First-principles data

compound & symmetry & functional & volume [Å³/atom] & experiment \\
\hline
Ca$_{13}$Ni$_2$Zn$_4$ & Immm & r2SCAN & 31.9 & - \\
Li$_2$Cu$_2$IrO$_6$ & C2/m & r2SCAN & 10.3 & - \\
dibarium titanate & I4/mmm & r²SCAN+rVV10 & 15.1 & Ba2TiO4 (P21/c): volume = 17.65 Å³/atom (diffraction) \\
Zn$_2$NCl & Pna2$_1$ & r²SCAN+rVV10 & 16.4 & - \\